When URhSi₅ (space group P4/mmm) is calculated with r2SCAN, the density of states within about 0.2 eV of the Fermi level is 0.657 states/eV per atom, the elastic constant C11 is 258.4 GPa, the elastic constant C12 is 65.63 GPa, the elastic constant C13 is 95.31 GPa, the elastic constant C33 is 244.3 GPa and the elastic constant C44 is -28.59 GPa. We ran LDA on In₂Al₆Sb₅As₃ (space group P3m1) (remark: doubtful: it includes the strain energy of another functional's geometry) and found that its formation energy is -0.2 eV per atom. When Y₅NiSe₄ (space group I4/m) is calculated with PBEsol (remark: without LO-TO splitting), the highest zone-center phonon frequency is 206 cm⁻¹. We ran SOGGA on Mn₃NbZn₈ (space group P3m1) (at 10 GPa) and found that its density of states within about 0.4 eV of the Fermi level is 0.554 states/eV per atom, its spin polarisation near the Fermi level is -36.13 % and its largest spin moment on one atom is 3.235 μB. We ran PBEsol on Sr₃Hg₂P₄ (space group C2/m) (under biaxial strain of +1% in the (010) plane) and found that its volume is 24 Å³ per atom. When Hf₂Rh₆C (space group Fm3̄m) is calculated with r2SCAN, the volume is 14 Å³ per atom. We ran HSE06 on Mg₄CdZnS₆ (space group P2/m) (at 4 GPa) and found that its volume is 17 Å³ per atom. When Co4AgFe (space group Pmm2) is calculated with LDA, the magnetocrystalline anisotropy per volume (positive for an easy axis) is 0.474 MJ/m³, the orbital moment of the most magnetic element is 0.071 μB, the Poisson's ratio (Hill average) is 0.323, the longitudinal speed of sound in a polycrystal is 5.795 km/s, the transverse speed of sound in a polycrystal is 2.961 km/s and the elastic Debye temperature is 440.7 K. Measurements on HfIr3 (Pm-3m) at ambient pressure find a volume of 15.13 Å³/atom (diffraction). When HfIr3 (space group Pm-3m) (at 2 GPa) is calculated with PET-OMAD-S (machine-learned potential), the volume is 15 Å³ per atom. We ran HSE06 on Sc₂CdGeO₅ (space group P3m1) and found that its computed smallest direct gap is 3.089 eV and its median energy of the optical transitions is 7.226 eV. We ran r2SCAN on Co₂Al₃ (space group P3̄m1) (under biaxial strain of +1% in the (112̄0) plane) and found that its lattice constant a is 4.011 Å, its lattice constant c is 4.882 Å, its density is 4.894 g/cm³, its mean distance to the nearest neighbour is 2.410 Å, its shortest distance from Co to its first shell of neighbours is 2.401 Å and its longest distance from Co to its first shell of neighbours is 2.714 Å. When ZrCrSe₄ (space group P2/m) is calculated with rev-vdW-DF2, the volume is 22 Å³ per atom. When Y4HfAu5 (space group P4/mmm) (on the lattice of Y4HfRh5) is calculated with TASK, the density of states within about 0.2 eV of the Fermi level is 0.612 states/eV per atom. When Ir₂Ga₅ (space group C2/c) ([010] axis strained by -3%, remaining dimensions unchanged) is calculated with HSE03, the computed band gap is 0.0 eV. When Ti2PtNiSi2 (space group R3m) (-1.2% uniaxial strain along [11-20]) is calculated with r2SCAN, the lattice constant a is 4.040 Å, the lattice constant c is 19.88 Å, the density is 7.251 g/cm³, the mean distance to the nearest neighbour is 2.420 Å, the shortest distance from Pt to its first shell of neighbours is 2.495 Å and the longest distance from Pt to its first shell of neighbours is 2.555 Å. We ran vdW-DF-cx on MgCdSn₂O₆ (space group R3) and found that its computed smallest direct gap is 1.999 eV. When Ru₆Cu₂IrCo₆ (space group Cm) (ε_[001] = -0.8%, uniaxial) is calculated with r2SCAN (remark: not the ground state), the longest distance from Co to its first shell of neighbours is 2.638 Å and the mean transverse strain is 0.178 %. We ran PET-OMat-S (machine-learned potential) on Sr₂Sb₃AsP₂ (space group P1) and found that its formation energy is -0.5 eV per atom. We ran PBEsol on V5Ag7 (space group C2/m) and found that its computed band gap is 0.0 eV. When Co₂TaSi₂ (space group I4/mmm) (under biaxial strain of -1.2% in the (100) plane) is calculated with PBEsol, the computed band gap is 0.0 eV. When LiSbSe₂ (space group R3̄m) (cell parameters taken from InSbSe₂) is calculated with LDA (VWN), the computed band gap is 0.5 eV. We ran HISS on Mn2MoN (space group R3m) (+2% biaxial strain in the (11-20) plane) and found that its largest spin moment on one atom is 3.239 μB. Measurements on Xe (P63/mmc) find a bulk modulus of 4.3 GPa (hcp, high-pressure phase). We ran rVV10 on Xe (space group P6₃/mmc) and found that its bulk modulus is 6 GPa. We ran r²SCAN+rVV10 on beta-KrF2 (space group P42/mnm) (at 2 GPa) and found that its mean electron effective mass is 0.92 electron masses. When Na₂CdBr₄ (space group Cmmm) ([001] axis strained by -2.25%, remaining dimensions unchanged) is calculated with mTASK, the mean electron effective mass is 0.70 electron masses. We ran HSE06 on Y₆Al₂O (space group Fm3̄m) and found that its density of states within about 0.2 eV of the Fermi level is 0.673 states/eV per atom. When Cd₂SnPbAs₂Sb₂ (space group P1) is calculated with AM05, the density of states within about 0.2 eV of the Fermi level is 0.063 states/eV per atom. We ran r2SCAN on HfZrS₂Se₂ (space group P3m1) (remark: doubtful: it includes the strain energy of another functional's geometry) and found that its energy relative to the Cm order is 0.268 meV/atom. Experiment gives unstrained Ni2SiO4 (Pnma) an ordered moment of 2.03 μB (for Ni, 2 K, neutron powder diffraction). When gamma-Ni₂SiO₄ (ε_[111] = -1%, uniaxial) is calculated with MVS, the largest spin moment on one atom is 1.672 μB. When Ti2Pt6B (space group Fm-3m) is calculated with r2SCAN, the density is 15.98 g/cm³, the mean distance to the nearest neighbour is 2.265 Å, the lattice constant a is 8.097 Å and the mean distance from the Pt site to its first shell of neighbours is 2.093 Å. We ran SCAN on MgZrTe2 (space group P63/mmc) (remark: doubtful) and found that its mean electron effective mass is 0.15 electron masses. When CH₃N₃O₂Se (space group P1̄) (at 4 GPa) is calculated with PET-OMat-S+D3(BJ) (machine-learned potential), the lowest optical phonon at the zone centre (negative if imaginary) is 69.72 cm⁻¹.